r2SCAN run on La2MgO2Se2 (#115) finished: theoretical hydrostatic deformation potential of the lowest direct gap (dE/d ln V) = -0.54 eV, bulk modulus (K) = 67.4 GPa
HSE06 run on mercuric sulfate (HgSO4) (#31) finished: theoretical smallest direct gap = 3.71 eV, theoretical SOC-corrected band gap = 3.13 eV, theoretical min. direct gap (incl. SOC) = 3.69 eV; vs measured: band gap 4.13 eV (298 K, UV-Vis-NIR transmittance)
r2SCAN+rVV10 shifted to the HSE06 gap run on Cl6HNp (#2) finished: long-wavelength index of refraction = 1.90, high-frequency dielectric constant = 3.61, RI at 589 nm = 1.97, long-wavelength birefringence = 0.268, birefringence at a wavelength of 589 nm = 0.313, constringence = 16
GW (G0W0 from r2SCAN) run on Ag2GeMgTe4 (#121) finished: QP renormalization factor Z_VBM = 0.71, quasiparticle renormalization factor Z at the CBM = 0.73
r2SCAN run on ordered Hf0.5Ti0.5Al3 (#123) finished: electron occupation of the 5d subshell per hafnium atom = 3.6, Hf 5d-band center vs. EF (occupied states) = -2.97 eV, electron occupation of the 3d subshell per titanium atom = 3.2, Ti 3d-band center vs. EF (occupied states) = -2.12 eV, electron occupation of the 3p subshell per aluminum atom = 2.2, Al 3p-band center vs. EF (occupied states) = -4.28 eV
r2SCAN+U run on K2Np3O12Rh (#1) finished: electron occupation of the 3p subshell per potassium atom = 6.0, mean energy of the filled potassium 3p states measured from the valence band edge = -12.81 eV, electron occupation of the 4d subshell per rhodium atom = 6.8, mean energy of the filled rhodium 4d states measured from the valence band edge = -3.31 eV, electron occupation of the 6d subshell per neptunium atom = 1.6, mean energy of the filled neptunium 6d states measured from the valence band edge = -3.93 eV
r2SCAN run on Mg2PtAl3 (P63/mmc) finished: ε″ (interband, 3 eV) = 15, ε″ (interband, 5 eV) = 5.8
r2SCAN run on AcBiPa2O8 (Pmmm) finished: Vzz at the Pa nucleus = 17.7 ×10²¹ V/m², ηQ(Pa) = 0.07
r2SCAN run on As6Ca3Sc2Zr (#12) finished: average Ca Bader charge = 1.42 e, average Sc Bader charge = 1.68 e, average Zr Bader charge = 1.83 e, average As Bader charge = -1.57 e
r2SCAN+rVV10 run on rock-salt europium telluride (#225) finished: C_abs/V of a small sphere in water (400–700 nm) = 5.3 μm²/μm³, C_abs/V of a small sphere in water (700–1350 nm) = 5.3 μm²/μm³
r2SCAN+U shifted to the HSE06 gap run on MgMn4Nb4O24Ta4 (#1) finished: n(589 nm) at 35° from c = 2.29, refractive index for 589 nm light polarised at an angle of 41° to the b-axis = 2.32, index of refraction at 21° to the a-axis for a wavelength of 589 nm = 2.54
r2SCAN run on CoSn6Y2 (#65) finished: color coordinate L* = 79, redness (a*) = 1, CIE b* = 4, CIELAB chroma C* = 4